| compound | symmetry | system | experiment | functional | remark | result |
|---|---|---|---|---|---|---|
| RhCuAl4 | Cmmm | - | - | r²SCAN | - | longest Al–neighbour distance in the first coordination sphere 3.002 Å |
| TaReB | Fmmm | - | - | PBE | - | D(E) averaged from about 0.2 eV below to about 0.2 eV above EF 0.603 states/eV per atom |
| SnH | P42/mmc | - | - | revPBE | - | D(E) averaged from about 0.2 eV below to about 0.2 eV above EF 0.316 states/eV per atom; average vF 10.35 10⁵ m/s |
| iridium oxide (IrO2) | - | 2D form, +1% biaxial strain in its plane | - | r²SCAN | without LO-TO splitting | highest optical phonon frequency at Γ 549 cm⁻¹ |
| CoRuSi2 | P4mm | - | - | PET-OMat-S (machine-learned potential) | - | average volume per atom 12.4 Å3/atom |
| SiZrO4 | P-4m2 | - | - | r²SCAN | - | calculated direct gap Eg,dir 2.954 eV |
| zinc-blende gallium nitride | - | +2.4% uniaxial strain along [001], other dimensions held | unstrained GaN (zincblende, F-43m): band gap 3.3 eV (low temperature) | HSE06 | - | calculated VBM–CBM gap 2.57 eV |
| LiBeP | P4/nmm | +0.5% biaxial strain in the (001) plane | unstrained LiBeP (P4/nmm): volume 13.15 Å³/atom (diffraction) | LDA | - | average volume per atom 12.5 Å3/atom |